Simulation summary

* KTiAs (space group P4/nmm, no. 129): r²SCAN+rVV10 (remark: the magnetic order is undecided) maximum local magnetic moment 1.34 μB, saturation magnetisation μ_0M_s 0.30 T, abs(P(EF)) 22 %, lowest energy among non-FM spin configurations, referenced to FM 0.0 meV per magnetic atom
* CdO (space group Fm-3m): r²SCAN+rVV10 heat of formation -1.31 eV/atom [measured: formation enthalpy -60.86 kcal/mol, or -1.32 eV/atom (cubic, 298 K)]
* Li3P (space group Pm-3n, no. 223): r²SCAN+rVV10, Reuss's bound at 300 K Reuss bulk modulus KR at 300 K (r2SCAN) 40.5 GPa [measured: Li3P (hexagonal Na3As-type, P63/mmc): bulk modulus 30 GPa (powder, 300 K, XRD pressure-volume data)]
* CsPbH3 (space group R3m, no. 160): r2SCAN meta-GGA V/N 23.3 Å^3/atom
* ScGeTe3 (space group R-3, no. 148), carriers: electrons: HSE06 hybrid DFT (remark: or more) largest principal electron effective mass (HSE06) 50 m₀
* Cs3InAs2 (space group Pbca, no. 61): r²SCAN+rVV10 calculated density 4.46 g/cc, energy relative to competing phases 27 meV atom⁻¹, E_coh 2.45 eV/atom
* Re2IrB6 (space group Cmcm, no. 63): r2SCAN meta-GGA heat of formation -0.34 eV/atom
* LuSc6Se8 (space group Fm-3m): r2SCAN meta-GGA K0 76 GPa
* Ge2Nb2N5 (space group P-3m1, no. 164): r2SCAN meta-GGA (remark: the magnetic order is undecided) net magnetic moment μ 0.11 μB/atom
* Hg4ZnBr10 (space group R-3m, no. 166): r²SCAN+rVV10 heat of formation -0.60 eV/atom
* TiTa2O4N2 (space group P-1, no. 2): r²SCANh net magnetic moment μ 0.00 μB/atom
* AlSnF5 (space group P2/c, no. 13): HSE06, on the structure from r²SCAN, of the electrons alone, at long wavelengths Δn (HSE06) 0.144, index of refraction calculated with HSE06 1.567
* ZrNb2 (space group P-3m1, no. 164): r2SCAN meta-GGA net magnetic moment μ 0.00 μB/atom
* 4H-SiC (space group P63mc), temperature: 300: r2SCAN meta-GGA largest eigenvalue of κ_lat (r2SCAN, phonon BTE, T = 300 K) 425.54 W/mK, average LTC at 300 K excluding isotope scattering, from r2SCAN Boltzmann transport calculations 446.28 W/mK, 4ph scattering rate Γ_4ph normalised by the total rate for heat-carrying modes at 300 K (BTE with r2SCAN force constants) 1.1 %, Λ50 at 300 K (phonon BTE, r2SCAN) 679.0 nm, lattice contribution to the thermal conductivity along a at 300 K (Boltzmann transport, r2SCAN functional) 425.54 W/mK, κ_lat,b (300 K, BTE, r2SCAN) 425.54 W/mK [measured: thermal conductivity 4.8 W/(cm K) (4H, single crystal, 5e+15 carriers per cm³, in the basal plane, 298 K, n-type, steady-state temperature difference)]
* (310)-oriented Ag2CdGeS4 surface (space group Pna2_1, no. 33): r2SCAN meta-GGA (remark: perhaps lowered by a distortion) surface formation energy 0.33 J/m^2
* B4O3N2 (space group C2/c): HSE06 hybrid DFT calculated electronic band gap 6.21 eV
* Cu3Al13O26H10 (space group R-3m, no. 166): r2SCAN meta-GGA static dielectric constant κ 31.7
* In4GaP5 (space group Cmc2_1, no. 36): HSE06 hybrid DFT heat of formation -0.36 eV/atom
* La8Sn4O3 (space group Pmm2, no. 25): r²SCAN+rVV10 heat of formation -1.84 eV/atom
* Tl2AlTi(AsO4)3 (space group P2_13, no. 198): r2SCAN meta-GGA net magnetic moment μ 0.00 μB/atom
* AgGaO2 (space group Pna2_1, no. 33): HSE06 hybrid DFT V/N 13.8 Å^3/atom [measured: volume 13.59 Å³/atom (293 K, diffraction)]
* ScVCoB6 (space group P2/m, no. 10): r2SCAN meta-GGA heat of formation -0.69 eV/atom
* InAlO3 (space group R-3): HSE06 hybrid DFT calculated electronic band gap 4.40 eV
* wurtzite BeS, temperature: 300: Boltzmann equation in r²SCAN mean phonon thermal conductivity at 300 K calculated with the r2SCAN functional 119.3 W/mK, minimum principal component of κph(300 K) from the BTE at the r²SCAN level 115.94 W/mK, κL,max/κL,min at 300 K (r2SCAN, BTE) 1.04, mean phonon Γ/ω at 300 K (r2SCAN BTE) 0.32 %, coherence fraction κC/(κP + κC) at 300 K from r2SCAN BTE calculations 0.03 %
* Cs6Ta5ReOCl2F32 (space group P1), (210) surface: r²SCAN+rVV10 surface formation energy 0.21 J/m^2
* ZrNb2C3 (space group P-3m1, no. 164): r2SCAN meta-GGA relative width of the superconducting gap distribution on the Fermi surface in r2SCAN, with any spin-orbit coupling correction 20 %, λL (clean limit) 48 nm, intrinsic coherence length ξ0 (r²SCAN, SOC-corrected where applicable) 66 nm, electron–phonon coupling constant times mean square phonon energy (r2SCAN, including any spin–orbit correction) 1233 meV², α²F-weighted log-average phonon energy from r2SCAN, including any correction for SOC 29.0 meV
* Zr2Co2SnTe (space group P-4m2), (101) surface, no spin: r²SCAN+rVV10 (remark: may be polar) surface formation energy 1.98 J/m^2
* Mg3Te2Se (space group Cc, no. 9): HSEsol net magnetic moment μ 0.00 μB/atom
* Rb4Pt (space group Cmcm): r²SCAN+rVV10 net magnetic moment μ 0.00 μB/atom
* ZrCoBi (space group F-43m): r2SCAN meta-GGA heat of formation -0.42 eV/atom
* Ba2AuP (space group Fm-3m, no. 225): r²SCAN+rVV10 V/N 29.9 Å^3/atom
* SiPOF5 (space group Cm, no. 8): HSE06+D3 calculated electronic band gap 7.36 eV